[TASK] rock-salt lead monotelluride, Pb-site Ta, 1/16 substitution (remark: doubtful): calculated maximum bandgap in the neighbourhood of the Fermi energy = 1.134 eV [expt.: undoped PbTe (Fm-3m): band gap 0.3 eV (approximate)]
[HSE] barium nickel trioxide in P6₃mc: calculated maximum bandgap in the neighbourhood of the Fermi energy = 3.110 eV, calculated E_gap (HOMO-LUMO) = 3.110 eV
[vdW-DF3-opt2] GeSi₅ in R3: calculated maximum bandgap in the neighbourhood of the Fermi energy = 0.390 eV, calculated E_gap (HOMO-LUMO) = 0.390 eV
[HSE] Cd5ZnSe5Te in Pmm2, Ga substituting for Cd (site 5 of 5), 1 in 10: calculated maximum bandgap in the neighbourhood of the Fermi energy = 0.817 eV, calculated E_gap (HOMO-LUMO) = 0.000 eV
[HSE] BaCaZnSb2 in Cmc21, neutral Zn vacancy, 30-atom cell (remark: doubtful: the k-mesh, or the interpolation on it, may be too coarse): calculated maximum bandgap in the neighbourhood of the Fermi energy = 0.418 eV
[HSE] ordered Cd₀.₆Zn₀.₄S₀.₈Te₀.₂ in Imm2: calculated maximum bandgap in the neighbourhood of the Fermi energy = 1.255 eV, calculated E_gap (HOMO-LUMO) = 1.255 eV
[HSE] tritin tetraoxide in P2₁/c, Sn-site Li (6-fold site), 1/12 substitution: calculated maximum bandgap in the neighbourhood of the Fermi energy = 1.333 eV, calculated E_gap (HOMO-LUMO) = 0.000 eV [expt.: Sn3O4 (P21/c): band gap 2.46 eV (powder, nanostructure, UV-vis diffuse reflectance)]
[BEEF-vdW] Cd₄Mg₂S₅Se in Cm, Cd-site Al (site 2 of 4), 1/12 substitution: calculated maximum bandgap in the neighbourhood of the Fermi energy = 1.752 eV, calculated E_gap (HOMO-LUMO) = 0.000 eV